Computed values

| Crystal | Symmetry | Case | Theory | Remark | Result | lab value |
|---|---|---|---|---|---|---|
| Cu<sub>2</sub>In<sub>2</sub>S<sub>3</sub>Te | #5 | I substitutional on S (IS) (site 1 of 2), 16.7% I-doped | HSE | - | theoretical largest spacing between adjacent energy levels near the Fermi level 0.497 eV; theoretical energy gap between occupied and unoccupied states 0.000 eV | - |
| ReSTe | #216 | - | HSE | - | theoretical largest spacing between adjacent energy levels near the Fermi level 0.544 eV; theoretical energy gap between occupied and unoccupied states 0.544 eV | - |
| Pb4SnSe5 | C2/m | - | HSE | - | theoretical largest spacing between adjacent energy levels near the Fermi level 0.550 eV; theoretical energy gap between occupied and unoccupied states 0.550 eV | - |
| zinc telluride | #216 | Hf substitutional on Zn (HfZn), 25% Hf-doped | HSE | doubtful: the k-mesh, or the interpolation on it, may be too coarse | theoretical largest spacing between adjacent energy levels near the Fermi level 2.065 eV; M<sub>tot</sub> per cell 0.250 μB; maximum local spin moment 0.024 μB | undoped ZnTe (F-43m): band gap = 2.28 eV (298 K) |
| MgZn<sub>3</sub>STe<sub>3</sub> | #38 | Se substitutional on S (SeS), 1/4 substitution | DD-RSH-CAM | - | theoretical largest spacing between adjacent energy levels near the Fermi level 1.797 eV; theoretical energy gap between occupied and unoccupied states 1.797 eV | - |
| Ge<sub>2</sub>SeTe | - | Li substitutional on Ge (LiGe) (3-fold site) in a sheet, 12.5% Li-doped | SG4 | - | theoretical largest spacing between adjacent energy levels near the Fermi level 0.470 eV; theoretical energy gap between occupied and unoccupied states 0.000 eV | - |
| Sr2AlO3H | I4mm | - | r2SCAN+SOC | - | theoretical largest spacing between adjacent energy levels near the Fermi level 4.288 eV; theoretical energy gap between occupied and unoccupied states 4.288 eV | - |
| scandium niobate | #12 | Al substitutional on Sc (AlSc), 1/6 substitution | HSE | - | theoretical largest spacing between adjacent energy levels near the Fermi level 4.944 eV; theoretical energy gap between occupied and unoccupied states 4.944 eV | ScNbO4 (P2/c): optical gap = 4.8 eV (from a fit with excitons, not a Tauc plot, at room temperature, by diffuse reflectance, on a powder) |
| InGa<sub>7</sub>Sb<sub>8</sub> | #25 | Hg substitutional on Ga (HgGa) (site 1 of 5), 1/14 substitution | HSE | - | theoretical largest spacing between adjacent energy levels near the Fermi level 0.382 eV; theoretical energy gap between occupied and unoccupied states 0.000 eV | - |
| Cd<sub>2</sub>In<sub>2</sub>O<sub>5</sub> | #160 | neutral O vacancy defect (VO) (site 4 of 5), 36-atom host supercell | HSE | - | theoretical largest spacing between adjacent energy levels near the Fermi level 0.501 eV; theoretical energy gap between occupied and unoccupied states 0.501 eV | - |
| Ga3AlP2As2 | Cmm2 | Te substituting for P, 1 in 8 | GGA-PBEsol | - | theoretical largest spacing between adjacent energy levels near the Fermi level 1.157 eV; theoretical energy gap between occupied and unoccupied states 0.000 eV | - |
| Hg3PI3 | Pm | Cd substituting for Hg (2-fold site), 1 in 12 | GGA-PBEsol | - | theoretical largest spacing between adjacent energy levels near the Fermi level 0.725 eV; theoretical energy gap between occupied and unoccupied states 0.725 eV | - |